When NaLi3Br4 (Pm-3m) is calculated with PET-OMAD-S (machine-learned potential), the ΔHf is -1.63 eV per atom.
When YScGa2N4 (P4mm) is calculated with r2SCAN, the ΔHf is -1.07 eV per atom.
We ran PET-OMAD-S (machine-learned potential) on YHf2B6 (R-3m) and found that its ΔHf is -0.90 eV per atom.
We ran MACE-MPA-0 (machine-learned potential) on layered LiRhO2 and found that its ΔHf is -1.33 eV per atom.
When B1 HfC is calculated with PBEsol, the ΔHf is -1.03 eV per atom. Measurements on it find a formation enthalpy of -208 kJ/mol (298 K).
When ZrTi2C3 (P-3m1) is calculated with PBEsol, the ΔHf is -0.87 eV per atom.
When ZrWN (P3m1) is calculated with r2SCAN, the ΔHf is -0.69 eV per atom.
When InScN2 (P3m1) is calculated with PET-OMAD-S (machine-learned potential), the ΔHf is -0.89 eV per atom.
We ran SevenNet-l3i5 (machine-learned potential) on GaAlSb2 (C222) and found that its ΔHf is 0.04 eV per atom.
When GaIn2P3 (P3m1) is calculated with PBEsol, the ΔHf is -0.24 eV per atom.
We ran PET-OMAD-S (machine-learned potential) on NaMg5 (P-62m) and found that its ΔHf is 0.05 eV per atom.
When TlBiTeSe (C2/m) is calculated with LAK (remark: doubtful: it includes the strain energy of another functional's geometry), the ΔHf is -0.32 eV per atom.